DFT results

GW (G0W0 from PBE) run on Nb₂SnO₆ (space group P3̄m1, no. 164), at 6 GPa finished: calculated Eg = 1.53 eV [expt.: Nb2SnO6 (C2/c) at ambient pressure: band gap 2.4 eV]
PBE0@PBE run on tetragonal BaO2 (space group I4/mmm) finished: calculated Eg = 4.72 eV
rev-vdW-DF2 run on SnMoSe₄ (space group P6̄m2, no. 187) finished: calculated Eg = 0.00 eV
r2SCAN run on AgCuAl2 (space group Pmm2), +4.5% uniaxial strain along [001], other dimensions held finished: calculated Eg = 0.00 eV